Computed values

Calculations on In2CoNiSb2 (indium cobalt nickel antimonide) (R3m, no. 160) (-0.5% biaxial strain in the (10-10) plane) with PET-OMat-S (machine-learned potential) (remark: without LO-TO splitting) yield a highest-frequency Γ mode without LO–TO splitting of 191 cm⁻¹.
With PET-OMat-S (machine-learned potential), we obtain for C6Cu3FeN6 (P-31m, no. 162) (remark: doubtful: it relaxed to a cell whose proportions differ from the given one's by over 8%; without LO-TO splitting) a highest-frequency Γ mode without LO–TO splitting of 2153 cm⁻¹.
With DFT (r2SCAN), we obtain for SrAg4P2 (strontium silver phosphide) (R-3m, no. 166) (remark: without LO-TO splitting) a highest-frequency Γ mode without LO–TO splitting of 235 cm⁻¹.
Calculations on RbZnP (P63/mmc) (on the lattice of KZnP) with DFT-PBEsol (remark: without LO-TO splitting) yield a highest-frequency Γ mode without LO–TO splitting of 334 cm⁻¹.
In experiments on unstrained C2CuN3 (Cmcm), the highest zone-centre phonon is 2294 cm⁻¹ (powder, Raman and infrared spectroscopy). With r²SCAN+D3(BJ), we obtain for C2CuN3 (Cmcm, no. 63) (+1% biaxial strain in the (001) plane) (remark: without LO-TO splitting) a highest-frequency Γ mode without LO–TO splitting of 2402 cm⁻¹.
With DFT (LDA), we obtain for ordered Cd0.75Hg0.25O (Pm-3m, no. 221) (remark: without LO-TO splitting) a highest-frequency Γ mode without LO–TO splitting of 400 cm⁻¹.
With WC, we obtain for LaAgO (P4/nmm) (remark: without LO-TO splitting) a highest-frequency Γ mode without LO–TO splitting of 460 cm⁻¹.
Experiment gives unstrained GeO4Zn2 (R-3) a highest zone-centre phonon of 802 cm⁻¹ (micro-Raman). Calculations on GeO4Zn2 (Imma, no. 74) (on the lattice of Zn2ZrO4) with DFT-PBEsol (remark: without LO-TO splitting) yield a highest-frequency Γ mode without LO–TO splitting of 579 cm⁻¹.
Calculations on MgBeZn2S4 (magnesium beryllium zinc sulfide) (P3m1, no. 156) with SevenNet-0 (machine-learned potential) (remark: without LO-TO splitting) yield a highest-frequency Γ mode without LO–TO splitting of 568 cm⁻¹.
Calculations on the Rh-Ag-In compound Rh2AgIn (P4/mmm, no. 123) (on the lattice of Rh2ZnIn) with HSE03 (remark: without LO-TO splitting) yield a highest-frequency Γ mode without LO–TO splitting of 231 cm⁻¹.
Calculations on Br2CaClPb2Sb (P4/mmm, no. 123) with DFT-PBEsol (remark: without LO-TO splitting) yield a highest-frequency Γ mode without LO–TO splitting of 200 cm⁻¹.
Calculations on BrF2Rb (P6_3/mmc, no. 194) (+2% biaxial strain in the (0001) plane) with AM05 (remark: without LO-TO splitting) yield a highest-frequency Γ mode without LO–TO splitting of 507 cm⁻¹.
In the lab, unstrained LaTaO4 (P21/c) shows a highest zone-centre phonon of 832 cm⁻¹ (polycrystal, 97.5% dense, infrared reflectivity fit). Calculations on LaTaO4 (Cmc21) (-2.4% biaxial strain in the (010) plane) with DFT-PBEsol (remark: without LO-TO splitting) yield a highest-frequency Γ mode without LO–TO splitting of 830 cm⁻¹.
With DFT (r2SCAN), we obtain for Ag2CdZrS4 (silver cadmium zirconium sulfide) (I-42m, no. 121) (-1% biaxial strain in the (100) plane) (remark: without LO-TO splitting) a highest-frequency Γ mode without LO–TO splitting of 363 cm⁻¹.
Calculations on ScInSe2 (P63/mmc) with DFT (r2SCAN) (remark: without LO-TO splitting) yield a highest-frequency Γ mode without LO–TO splitting of 294 cm⁻¹.
Calculations on Ba2SrCa7Mg2 (I4mm) with DFT-PBEsol (remark: without LO-TO splitting) yield a highest-frequency Γ mode without LO–TO splitting of 190 cm⁻¹.
With PET-MAD-S 1.6+D3(BJ) (machine-learned potential), we obtain for Fr2CdH4 (francium cadmium hydride) (I4/mmm, no. 139) (remark: doubtful: it relaxed to a cell whose proportions differ from the given one's by over 8%; without LO-TO splitting) a highest-frequency Γ mode without LO–TO splitting of 1184 cm⁻¹.
Calculations on Gd3SeTe2 (P-3m1, no. 164) with DFT-PBEsol (remark: not the ground state; without LO-TO splitting) yield a highest-frequency Γ mode without LO–TO splitting of 182 cm⁻¹.
With DFT-PBEsol, we obtain for Ba2LaRuO6 (barium lanthanum ruthenium oxide) (R-3, no. 148) (-1% uniaxial strain along [11-20]) (remark: not the ground state; without LO-TO splitting) a highest-frequency Γ mode without LO–TO splitting of 729 cm⁻¹.
With DFT-PBEsol, we obtain for Ti2VC3 (P-3m1) (remark: without LO-TO splitting) a highest-frequency Γ mode without LO–TO splitting of 702 cm⁻¹.
Calculations on marcasite-type N2Ru with optB88-vdW (remark: without LO-TO splitting) yield a highest-frequency Γ mode without LO–TO splitting of 944 cm⁻¹.
Calculations on AsIn5PSb3 (R3m, no. 160) with DFT-PBEsol (remark: without LO-TO splitting) yield a highest-frequency Γ mode without LO–TO splitting of 292 cm⁻¹.
Calculations on the Ta-Ni-Al compound TaNi2Al (Fm-3m, no. 225) with DFT (r2SCAN) (remark: without LO-TO splitting) yield a highest-frequency Γ mode without LO–TO splitting of 307 cm⁻¹.
With PET-MAD-S 1.6 (machine-learned potential), we obtain for Pt3IrSi2 (P-4m2) (remark: without LO-TO splitting) a highest-frequency Γ mode without LO–TO splitting of 437 cm⁻¹.